{"formula": "TiFe3", "sg": "Pm-3m", "xc": "MS-B86bl", "remark": "doubtful", "net magnetic moment [μB per atom]": 1.44}
{"formula": "VCo5Ga6", "sg": "Immm", "case": "(010) in-plane biaxial strain of +3%", "xc": "PBEsol+DMFT", "calculated band gap [eV]": 0.00}
{"formula": "Ni2MoTe6", "sg": "C2/m", "xc": "r2SCAN+rVV10", "remark": "not the ground state; doubtful: the cells may differ in a second way, such as a distortion that only some of them made, so their differences needn't come from the stated change", "formation energy [eV per atom]": -0.15}
{"formula": "Li2CdSiS2Se2", "sg": "Cc", "xc": "HSE06", "onset of strong absorption (10 per μm) [eV]": 4.114, "reflectance at 589 nm [%]": 15.45, "refractive index at 589 nm": 2.295, "extinction coefficient at 589 nm": 0.000, "refractive index at 193 nm": 2.358, "extinction coefficient at 193 nm": 1.302}
{"formula": "C8H12N4", "sg": "P-1", "case": "at 0.5 GPa", "xc": "HSE06+D3(BJ)", "volume [Å³ per atom]": 9.0, "observed": "C8H12N4 (P-1) at ambient pressure: volume = 9.86 Å³/atom (183 K, diffraction)"}
{"formula": "Cs2RhCl2Br4", "sg": "I4/mmm", "xc": "PBEsol+SOC", "net magnetic moment [μB per atom]": 0.06}
{"formula": "NaLu2NbO6", "sg": "R3", "case": "R3 ordered phase, 25% dissimilar pairs", "xc": "HSE06", "energy relative to the R3 order with 100% unlike pairs [meV/atom]": 23.33}
{"formula": "Y2Rh6Al3B", "sg": "P-6m2", "xc": "mTASK", "calculated band gap [eV]": 0.00}